First-principles data

CsRb₂CdF₅ (Immm, no. 71) (-0.75% (100) biaxial strain) was studied in HSE, where its theoretical minimum direct band gap equals 6.443 eV, its strain energy per atom equals 0.735 meV/atom and its mean in-plane stress σ_∥ (positive = tensile) equals -0.538 GPa.

Li₂AgF₃ (P-3m1, no. 164) (pressurized to 3 GPa) was studied in HSE (remark: doubtful: two programs disagree under PBEsol), where its reciprocal of the direction-averaged inverse hole effective mass equals 2.614 m0.

Within GGA-PBEsol, Sr₂FeZnO₆ (Fm-3m, no. 225) (pressurized to 6 GPa) is found to have a reflectance (589 nm) of 38.46 %, an index of refraction n for 589 nm light of 3.166, an absorption index k at 589 nm of 1.795, an index of refraction n for 193 nm light of 1.591 and an absorption index k at 193 nm of 0.237.

RhPdAs (P4/nmm) was studied in SCAN+rVV10, where its electronic density of states near the Fermi level (within about 0.2 eV) equals 0.143 states/eV per atom.

LaCuPb (P6₃mc, no. 186) was studied in HSE12, where its theoretical bandgap energy equals 0.00 eV.

Within CHGNet 0.3.0 (machine-learned potential), Sc₃CoPt₂ (P4/mmm, no. 123) (+0.75% (001) biaxial strain) is found to have an atomic volume of 17.1 A^3/atom.

Ag₂B₂S₃Se (C2, no. 5) (ordered, space group C2, 46% unlike pairs) was studied in GGA-PBEsol, where its atomic volume equals 16.3 A^3/atom.

V₅Se₂S₂ (C2/m, no. 12) (+3.6% (001) biaxial strain) was studied in HSE12s, where its electronic density of states near the Fermi level (within about 0.2 eV) equals 0.433 states/eV per atom, its strain energy per atom equals 29.63 meV/atom and its mean in-plane stress σ_∥ (positive = tensile) equals 8.382 GPa.

Within GGA-PBEsol, Fe₃Si₂ (R-3m, no. 166) (-1.5% (0001) biaxial strain) is found to have an atomic volume of 11.8 A^3/atom.

Within HSE, Rb₂TeSeS₄ (P1, no. 1) (-2.4% uniaxial strain parallel to [001]) is found to have a length of lattice vector a of 6.398 Å, a cell parameter along the b axis of 6.277 Å, a unit-cell parameter c of 7.179 Å, a D_calc of 3.238 g/cm³, a mean NN distance of 2.465 Å and a shortest Te–X distance (X in the first shell) of 2.646 Å.

Within HSE, VCrN (P-31m, no. 162) is found to have an atomic volume of 9.6 A^3/atom.

WSe2F2 (Cmcm) was studied in r2SCAN+rVV10 (remark: doubtful: two programs disagree under rev-vdW-DF2), where its mean NN distance equals 2.019 Å, its length of lattice vector a equals 7.125 Å and its cell parameter along the b axis equals 8.167 Å.

Within r²SCAN, rutile RuO₂ (sheared by +6.75% between the [100] and [001] axes) (remark: doubtful: two programs disagree under PBEsol) is found to have a reflectance (589 nm) of 56.76 %, an absorption index k at 589 nm of 1.631 and an absorption index k at 193 nm of 1.080.

Within r2SCAN0, CuGeF₄ (C2/c, no. 15) (pressurized to 9 GPa) is found to have a max. atomic spin moment m_s of 0.852 μ_B.

Within GGA-PBEsol, Pb₃Sc₂Cr₂As₂O₅ (I4/mmm, no. 139) is found to have an atomic volume of 16.1 A^3/atom.

Within r2SCAN+SOC, LaLu₅IrSe₂ (Amm2, no. 38) is found to have an electronic density of states near the Fermi level (within about 0.2 eV) of 0.692 states/eV per atom.

Within LDA, Mn₂PdNiSb₂ (R3m, no. 160) (+1% (0001) biaxial strain) is found to have an electronic density of states near the Fermi level (within about 0.2 eV) of 0.260 states/eV per atom, a near-E_F spin polarization of 87.73 % and a max. atomic spin moment m_s of 3.918 μ_B.

Y₄C₃ (I-43d, no. 220) (pressurized to 4.5 GPa) was studied in evGW@r2SCAN, where its theoretical bandgap energy equals 0.72 eV.

Cs₅LiSbAs (R3m, no. 160) was studied in HSE, where its effective mass of electrons equals 0.20 m0.

Ni2SSe (I-4m2) was studied in SCAN, where its theoretical bandgap energy equals 0.00 eV.

Within TASK, NdBr₃ (Cmcm, no. 63) is found to have a magnetization M of 0.75 μ_B/atom.

Within LDA, Ba₂SrTi₃O₉ (Amm2, no. 38) is found to have an effective mass of electrons of 0.65 m0.

Ba₃Sn₂O₇ (Cmmm, no. 65) (-2.4% (100) biaxial strain) was studied in HSE, where its atomic volume equals 15.4 A^3/atom.

NiAg₈In₅ (Amm2, no. 38) (pressurized to 20 GPa) was studied in r²SCAN, where its atomic volume equals 16.0 A^3/atom.

Within PET-OMat-S (machine-learned potential), VNiSi (Pnma) is found to have an atomic volume of 12.2 A^3/atom.

LaYAl₂O₆ (P4/mmm, no. 123) was studied in GGA-PBEsol, where its effective mass of electrons equals 0.49 m0.

BaSr2Sc4O9 (R-3m) was studied in AM05, where its reciprocal of the direction-averaged inverse hole effective mass equals 1.270 m0.

Within HSE12s, Pt₂Tl₃ (P-3m1, no. 164) is found to have a bulk elastic modulus of 90 GPa.

Within GW (G0W0 from r2SCAN), vacancy-ordered double perovskite Cs₂PtCl₆ (Fm-3m, no. 225) (-0.8% uniaxial strain parallel to [110]) is found to have a theoretical bandgap energy of 4.53 eV. In experiments on unstrained Cs2PtCl6 (Fm-3m), the optical gap is 2.16 eV (powder).

Within HSE, Y₄Cu₄Se₃STe₄ (Pm, no. 6) is found to have a D_calc of 5.279 g/cm³, a mean NN distance of 2.677 Å, a length of lattice vector a of 7.370 Å, a cell parameter along the b axis of 4.257 Å, a unit-cell parameter c of 14.15 Å and a cell angle beta (conventional cell) of 100.2 °.

Within PET-OMat-S+D3(BJ) (machine-learned potential), LiNbIrAl (F-43m, no. 216) is found to have a longitudinal wave speed c_L in a polycrystal of 5.857 km s⁻¹, an isotropic aggregate V_S of 3.318 km s⁻¹ and a θ_D from the mean sound velocity of 453.5 K.

Within vdW-DF-C09, Sc₅IrIn₄ (P4/mmm, no. 123) (-0.5% (001) biaxial strain) is found to have an electronic density of states near the Fermi level (within about 0.2 eV) of 0.854 states/eV per atom.